Within PET-OMat-S (machine-learned potential), B31 NiSi (ε_biax = -1.6% in the (001) plane) (remark: doubtful: it relaxed to a cell whose proportions differ from the given one's by over 8%) is found to have a volume per atom of 11.9 A^3/atom. In experiments on unstrained NiSi (Pnma), the volume is 12.10 Å³/atom (diffraction).
Within DFT (PBEsol), SnPb₃ in R3m, no. 160 is found to have a calculated bandgap of 0.00 eV.
Within DFT (PBE), zinc-blende AlP in F-43m (+2.25% biaxial strain in the (001) plane, other dimensions held) is found to have a calculated bandgap of 1.57 eV. As measured, unstrained AlP (F-43m) has a band gap of 2.45 eV (300 K, indirect absorption edge).
AlAgPtRu₂ in I4mm, no. 107 (uniaxially strained by +4.5% along [110], zero transverse strain) was studied in DFT (PBEsol) (remark: doubtful), where its E_strain equals 27.51 meV per atom.
wurtzite BeSe in P6₃mc, no. 186 was studied in DFT (r2SCAN), where its incompressibility equals 80 GPa. In the lab, BeSe (zinc blende (B3), F-43m) shows a bulk modulus of 92.2 GPa (powder, 300 K).
In3GaTeSe3 in Pm (-2.25% biaxial strain in the (001) plane) was studied in r2SCAN+D3(BJ), where its volume per atom equals 28.9 A^3/atom.
Eu2CdZn in P4/mmm (at 3 GPa) was studied in DFT (PBEsol), where its volume per atom equals 24.4 A^3/atom.
Within DFT (PBE), TaHfSr₂O₆ in P4/mmm, no. 123 is found to have a volume per atom of 13.8 A^3/atom.
ordered Mg₀.₅Zn₀.₅O in R3m, no. 160 (uniaxially strained by +2.4% along [11-20], zero transverse strain) was studied in DFT (PBE), where its average nearest-neighbor distance ⟨dNN⟩ equals 2.003 angstrom, its d_min(Zn–first shell) equals 2.012 angstrom and its largest Zn–ligand distance in the first coordination shell equals 2.032 angstrom.
Within DFT (LDA), Al₄B₄N₇P in Pmm2, no. 25 is found to have a calculated direct band gap of 1.584 eV.
NbVSe₄ in P-6m2, no. 187 (ε_biax = -1.6% in the (0001) plane) was studied in PBE+D3(BJ), where its calculated bandgap equals 0.00 eV.
Ni₆Pd₅Mn in P4/mmm, no. 123 was studied in MACE-MPA-0 (machine-learned potential), where its incompressibility equals 166 GPa.
Within DFT (LDA), CdCl₂ in P-3m1, no. 164 is found to have a relative total energy (R-3m phase taken as zero) of 0.57 meV per atom.
CuTaCo2 in P4/mmm was studied in DFT (PBEsol), where its N(E) within ~0.2 eV of EF equals 0.663 states/eV per atom, its average Fermi velocity equals 1.721 10⁵ m/s and its largest atomic spin magnetic moment equals 0.000 μB.
RuRb₄S₄ in P-43m, no. 215 was studied in PET-OMat-S (machine-learned potential), where its longitudinal wave speed cL in a polycrystal equals 2.436 km s⁻¹, its vt (polycrystal) equals 1.392 km s⁻¹ and its elastic Debye temperature θD equals 141.8 K.
Within PBE+U, Cu₂Fe₁₂Mn₃Gd₂ in R-3m, no. 166 is found to have a lattice constant a of 8.440 angstrom and a length of lattice vector c of 12.32 angstrom.
Al₂NP in P3m1, no. 156 was studied in PBE+D3(BJ), where its N(E) within ~0.2 eV of EF equals 0.257 states/eV per atom.
Within DFT (PBEsol), HfZrO4 in Pc (+0.8% biaxial strain in the (001) plane) is found to have an effective mass of electrons of 2.10 mₑ.
GaInO₃ in Cm, no. 8 (+1.6% [001] uniaxial strain) was studied in DFT (PBEsol), where its effective mass of electrons equals 0.18 mₑ.
Within DFT (PBEsol), BiNaS₂ in Fdd2, no. 43 is found to have a lattice constant a of 7.973 angstrom, a unit-cell edge length b of 11.61 angstrom, a length of lattice vector c of 7.977 angstrom, a theoretical density of 5.329 g cm⁻³ and an average nearest-neighbor distance ⟨dNN⟩ of 2.740 angstrom.
GaAl2P3 in Imm2 (on the lattice of GaAl2As3) was studied in PET-OMat-S (machine-learned potential), where its lowest zone-centre optic mode frequency (negative when imaginary) equals 120.2 cm⁻¹.
H₂MnFeO₄ in Pmc2₁, no. 26 (-1% [010] uniaxial strain) was studied in DFT (PBEsol), where its N(E) within ~0.4 eV of EF equals 0.403 states/eV per atom, its spin polarization around the Fermi energy equals -52.13 %, its largest atomic spin magnetic moment equals 3.475 μB, its E_strain equals 0.505 meV per atom and its tension-positive uniaxial stress equals -1.560 GPa.
Ni₂Pt₂CoSi₄ in P3m1, no. 156 (uniaxially strained by +1% along [0001], zero transverse strain) was studied in DFT (PBEsol), where its N(E) within ~0.2 eV of EF equals 0.477 states/eV per atom, its E_strain equals 0.554 meV per atom and its tension-positive uniaxial stress equals 1.571 GPa.
ZrSiO₄ in F-43m, no. 216 was studied in hybrid DFT (HSE06), where its calculated bandgap equals 6.39 eV. In the lab, ZrSiO4 (amorphous) shows a band gap of 6.0 eV.